{"formula": "AlN", "sg": "F-43m", "case": "+1.5% shear strain between [110] and [001]", "measured": "unstrained AlN (zincblende, F-43m): band gap 5.34 eV", "xc": "DFT (LDA)", "calculated band-gap energy [eV]": 3.15}
{"formula": "rhombohedral Ba2IrAu", "sg": "R3m, rhombohedral", "xc": "SevenNet-l3i5 (machine-learned potential)", "remark": "without LO-TO splitting", "highest phonon wavenumber at q = 0 (without LO–TO splitting) [cm⁻¹]": 155}
{"formula": "rhombohedral PbZnSSe", "sg": "R3m, rhombohedral", "case": "at p = 1 GPa", "xc": "DFT-HSE06", "calculated band-gap energy [eV]": 0.92}
{"formula": "tetragonal CdHg4S5", "sg": "I-4, tetragonal", "xc": "DFT-PBEsol", "G_VRH [GPa]": 16.05, "E_VRH [GPa]": 44.24, "c11 [GPa]": 77.54, "c12 [GPa]": 48.97, "c13 [GPa]": 54.80, "c33 [GPa]": 71.77}
{"formula": "orthorhombic Sc7Ge2Te2", "sg": "Imm2, orthorhombic", "case": "uniaxial strain ∥ [001]: +1.5%", "xc": "DFT-PBEsol", "atomic volume [Å³/atom]": 21.8}
{"formula": "orthorhombic LaAgO3", "sg": "Ama2, orthorhombic", "xc": "SevenNet-l3i5 (machine-learned potential)", "bulk modulus [GPa]": 88}
{"formula": "rhombohedral ZnSiCl6", "sg": "R-3, rhombohedral", "xc": "PET-MAD-S 1.6 (machine-learned potential)", "bulk modulus [GPa]": 42}
{"formula": "C9H9ClN2O2", "sg": "P-1", "case": "+0.8% biaxial strain in the (001) plane", "measured": "C9H9ClN2O2 (P-1): a = 7.162, b = 7.417, c = 9.469 Å (298 K, X-ray diffraction, on the paper's own axes)", "xc": "r²SCAN+D3(BJ)", "length of lattice vector a [Å]": 7.007, "cell length b [Å]": 7.338, "length of lattice vector c [Å]": 9.268, "density ρ [g/cc]": 1.583, "⟨d_NN⟩ [Å]": 1.197, "d_min(Cl–first shell) [Å]": 1.747}
{"formula": "Cs4K2SbP", "sg": "P-6m2", "case": "-1% uniaxial strain along [0001]", "xc": "DFT-PBEsol", "energy difference ΔE with respect to the unstrained lattice [meV atom⁻¹]": 0.326, "uniaxial stress (+ tensile, − compressive) [GPa]": -0.224}
{"formula": "trigonal W2S2SeTe", "sg": "P3m1, trigonal", "case": "(0001)-plane biaxial strain: -1%", "xc": "r²SCAN+D3(BJ)", "ε_zz (z normal to the (0001) plane) [%]": 0.392}
{"formula": "Be5Fe", "sg": "F-43m", "case": "-3% uniaxial strain along [001]", "xc": "PBEsol+DMFT", "largest long-lived d-shell local moment in the paramagnetic state [μ_B]": 0.749, "largest instantaneous d-shell moment m_inst [μ_B]": 1.734, "quasiparticle mass renormalisation": 1.732}
{"formula": "orthorhombic Re3Ru", "sg": "Imm2, orthorhombic", "case": "under uniaxial strain of -3.6% in the [001] direction, other dimensions fixed", "xc": "PET-OMat-S (machine-learned potential)", "energy difference ΔE with respect to the unstrained lattice [meV atom⁻¹]": 34.64, "uniaxial stress (+ tensile, − compressive) [GPa]": -21.64}